Simulation summary

PtZn3 [I4/mmm], (100) surface, 3.7 Å film; r2SCAN+SOC (remark: doubtful: it includes the strain energy of another functional's geometry); surface energy γ: 1.19 J m⁻²
(001) Sc5TiIn6 surface [Immm], thickness t = 6.6 Å; PBEsol+DMFT; calculated VBM–CBM gap: 0.00 eV
anti-K2NiF4-type K4OBr2, neutral O vacancy (V_O), 35-site supercell; r2SCAN meta-GGA; average outward displacement of the defect's nearest neighbors: 0.193 Å; largest displacement magnitude among host-lattice atoms: 0.373 Å
W2MoAl8 [C2/m], Hg atom occupying an Al lattice site (Hg_Al) (next to 7 Al and 5 W), on 1 of 24 sublattice sites; HSE06 hybrid DFT; substitutional energy: 2.34 eV
Sr2Ca3Bi2O2 [P-4m2]; SCAN; electron band mass: 0.17 m0
NiCuZnAl [P4mm], Pb substituting for Al, 1 in 8; DFT-LDA (remark: doubtful: it includes the strain energy of another functional's geometry); substitutional energy: 2.70 eV
Hf2S3Te, isolated sheet; DFT (PBEsol); electron affinity χ: 5.10 eV
(11-20) BaZrNb2O8 surface [P-3m1], thickness t = 8.8 Å; r2SCAN meta-GGA; surface energy γ: 2.21 J m⁻²
ZrNbMn2 [Fm-3m], (110) surface, 4.4 Å film; HSE06 hybrid DFT; net magnetization: 1.11 Bohr magnetons per atom
Ti4Tl3InSn4 [Cm]; r2SCAN meta-GGA; DOS near EF (about ±0.4 eV): 0.540 states/eV per atom
Mn6CN2 [P-31m]; optPBE-vdW (remark: doubtful: it includes the strain energy of another functional's geometry); ΔEf: -0.27 eV per atom
Heusler HfNi2Sn; r2SCAN+rVV10; average volume per atom: 14.9 Å^3/atom [lab value: volume 15.19 Å³/atom (diffraction)]
TaMoS2Se2 [P2/m], isolated sheet, number of layers: 1; HSEsol; calculated VBM–CBM gap: 0.00 eV
SrLaGa2 [P-1]; HSE03; DOS near EF (about ±0.4 eV): 0.646 states/eV per atom
(11-20) ZrTa2SiC4 surface [P3m1], thickness t = 5.0 Å; DFT (PBEsol); DOS near EF (about ±0.2 eV): 0.222 states/eV per atom
Mg2AgGa8 [P4/mmm]; r2SCAN+SOC; DOS near EF (about ±0.4 eV): 0.338 states/eV per atom
Au2SbTe [R-3m]; MACE-MPA-0 (machine-learned potential); stiffness matrix element C44: 34.55 GPa; Poisson's ratio (Hill): 0.384; polycrystalline longitudinal sound velocity: 2.995 km/s; transverse elastic wave velocity in the polycrystal: 1.298 km/s; Debye temperature (elastic): 150.7 K
BaWO4 [P2_1/m]; DD-r2SCANH; calculated largest eigenvalue gap in the neighborhood of the Fermi level: 4.561 eV; calculated highest occupied to lowest unoccupied eigenvalue gap: 4.561 eV
(010) Sc3CoCu2 surface [Cmmm], thickness t = 6.7 Å; HSE06 hybrid DFT (remark: doubtful: it includes the strain energy of another functional's geometry); surface energy γ: 1.26 J m⁻²
(11-20) Ga5PAs3Sb surface [R3m], thickness t = 4.0 Å; r2SCAN meta-GGA; electron affinity χ: 3.65 eV
Ta2Mo2S3Se5 [P3m1], neutral Ta vacancy (V_Ta) (next to 3 S and 3 Se), 36-atom supercell, referenced to the pure elements; r2SCAN+rVV10; defect formation enthalpy ΔHf: 4.28 eV
Ni6Ga2N [Fm-3m]; DFT (PBEsol); ΔEf: -0.31 eV per atom
Au8Ge [I4/mmm], (110) surface, 6.2 Å film; EV93 (remark: doubtful); DOS near EF (about ±0.2 eV): 0.401 states/eV per atom
Mn3FeSn2F12 [C2]; DFT (PBEsol); ρ: 4.294 g cm⁻³; mean nearest-neighbour distance: 2.110 Å; a: 11.55 Å; lattice constant b: 9.492 Å; cell length c: 5.499 Å; conventional unit-cell parameter β: 118.4 degrees
Ba2Se3 [Cmc21], Ca substituting for Ba, 1 in 12; DFT (PBEsol); calculated largest eigenvalue gap in the neighborhood of the Fermi level: 1.150 eV; calculated highest occupied to lowest unoccupied eigenvalue gap: 1.150 eV
(010) Cd3ZnSe3Te surface [Cm], thickness t = 10.7 Å; DFT-LDA; calculated VBM–CBM gap: 1.28 eV
LaRh2P2 [P4/nmm]; DFT (PBEsol); ΔEf: -1.21 eV per atom
RuAgSn4 [Fmmm], Ge atom occupying a Sn lattice site (Ge_Sn), on 1 of 16 sublattice sites; DFT (PBEsol); DOS near EF (about ±0.4 eV): 0.376 states/eV per atom
CoPd7 [Fm-3m], neutral H interstitial, 32-atom cell; BEEF-vdW; DOS near EF (about ±0.4 eV): 1.353 states/eV per atom; DOS spin polarization near EF: -42.17 %; net μ_spin per cell: 18.06 μ_B; maximum local spin moment: 2.154 μ_B
Sr2MnS2F2 [P-4m2], In atom occupying a Mn lattice site (In_Mn), on 1 of 4 sublattice sites; DFT (PBEsol); substitutional energy: 1.01 eV
InAu [Pm-3m]; PBEsol+SOC (remark: doubtful: it includes the strain energy of another functional's geometry); enthalpy of mixing ΔH_mix with respect to pure Im-3m gold and Im-3m indium: -108.9 meV atom⁻¹
(11-20) ScPbIO6 surface [P312], thickness t = 8.1 Å; DFT (PBEsol); E_vac − E_VBM: 7.18 eV